compound  symmetry  case  theory  result  observed
In2Y  Imma  -  r2SCAN  density 6.88 g/cm^3; E_hull (compound itself excluded from the hull) 30 meV atom⁻¹; energy of cohesion 3.54 eV/atom; electronic DOS g(EF) 0.58 per eV per atom  -
BaMg2P2  P-3m1  -  r2SCAN+rVV10  static dielectric constant 14.0  -
HgI4Pb  P1  -  r2SCAN+rVV10  formation enthalpy -0.51 eV/atom  -
GeIrMg  Pnma  -  r2SCAN  formation enthalpy -0.53 eV/atom  -
Li2MgS2  P-3m1  temperature: 300, bands: hse06, carriers: holes, doping: 19  AMSET (r2SCAN's bands fitted to HSE06's, with spin-orbit coupling)  p-type Seebeck coefficient S (10¹⁹ cm⁻³, 300 K, AMSET) 272 μV/K; (S²σ)_max for hole doping (AMSET, T = 300 K) 5.6 μW/(cm K²); dimensionless figure of merit at 300 K, optimized over hole concentration, for an assumed phonon thermal conductivity 0.14  -
GaNTh  P4/nmm  -  r2SCAN+rVV10  formation enthalpy -1.20 eV/atom  -
Ge2Ni2Y  I4/mmm  -  r2SCAN+rVV10  flat-surface solar absorptance 44 %; −ε1/ε2 at 633 nm 0.00; reflectivity at 633 nm 41 %  -
Y3Co4Ga7  Immm  -  r2SCAN  largest atom-resolved magnetic moment 0.93 μ_B; saturation magnetic polarisation Js 0.00 T; absolute value of the spin polarization at EF 0.0 %; energy of the lowest non-ferromagnetic order relative to the ferromagnetic state -22 meV per magnetic atom  -
HgZn2S3  Imm2  -  HSE06 with spin-orbit coupling  difference between the direct and fundamental band gaps (HSE06+SOC) 0.00 eV; HSE06 band gap reduction due to spin-orbit coupling 0.01 eV  -
HgNa2Sr2  P4/nmm  -  r2SCAN, from the optical spectrum  free-carrier plasma frequency ωp 3.75 eV  -
PtS  P42/mmc  -  HSE06  computed direct band gap 1.82 eV; density 10.12 g/cm^3; E_hull (compound itself excluded from the hull) -197 meV atom⁻¹  optical gap = 1.4 eV (at an unstated temperature, by diffuse reflectance), density = 10.25 g/cm³
BrIn  Cmcm  -  r2SCAN+rVV10  static dielectric constant 46.3  static permittivity = 34.7
AuF2Rb  R-3m  -  r2SCAN  formation enthalpy -1.83 eV/atom  -
La3Mo2N6  I4/mmm  -  r2SCAN  computed energy band gap 0.00 eV  -
SrTl7  Fm-3m  -  PBEsol  computed energy band gap 0.00 eV  -
Ge2O7SrZn2  Cmcm  -  r2SCAN  computed energy band gap 3.34 eV  -